We ran DFT (PBEsol) on quaternary Heusler CrFeCoGe [F-43m] and found that its softest optical mode frequency at q = 0 (negative if unstable) is 231.2 cm⁻¹. When LiCa2AgCl6 [R3] (-1% biaxial strain in the (0001) plane) is calculated with DFT (r2SCAN) (remark: doubtful), the orientationally averaged effective hole mass (harmonic average) is 4.218 m_0. When C4H4N8O2 (P21/c) is measured, a = 7.581, b = 6.325, c = 7.891 Å (single crystal, 153 K, single-crystal X-ray diffraction, on the paper's own axes). We ran HSE06+D3 on C4H4N8O2 [P21/c] (+1.2% uniaxial strain along [001]) and found that its lattice parameter a is 7.631 angstrom, its b is 6.331 angstrom, its lattice constant c is 7.877 angstrom, its mass per unit volume is 1.786 g cm⁻³, its mean nearest-neighbor separation is 1.167 angstrom and its shortest N–neighbor distance in the first coordination shell is 1.020 angstrom. When Fe4Co3Mn [I4/mmm] is calculated with MACE-MPA-0 (machine-learned potential) (remark: without LO-TO splitting), the highest optical phonon frequency at Γ is 264 cm⁻¹. When C8H20AsLiO4 [C2/c] (at 3 GPa) is calculated with r2SCAN+rVV10, the net magnetization is 0.06 μ_B/atom. We ran DFT (r2SCAN) on In4NAs2Sb [R3m] (-2% uniaxial strain along [0001]) and found that its lattice parameter a is 4.218 angstrom, its lattice constant c is 41.07 angstrom, its mass per unit volume is 5.864 g cm⁻³, its mean nearest-neighbor separation is 2.480 angstrom, its shortest Sb–neighbor distance in the first coordination shell is 2.733 angstrom and its longest Sb–neighbour distance in the first coordination sphere is 2.803 angstrom. When PbHfSe3 [Amm2] is calculated with TASK, the orientationally averaged effective hole mass (harmonic average) is 0.535 m_0 and the median photon energy hν for optical transitions is 4.447 eV. When HfTaTeSSe2 [C2/m] (+1.6% biaxial strain in the (010) plane, other dimensions held) is calculated with rev-vdW-DF2, the N(E) within ~0.4 eV of EF is 0.412 states/eV per atom, the strain energy per atom is 2.970 meV per atom and the mean in-plane stress σ∥ (positive = tensile) is 1.244 GPa.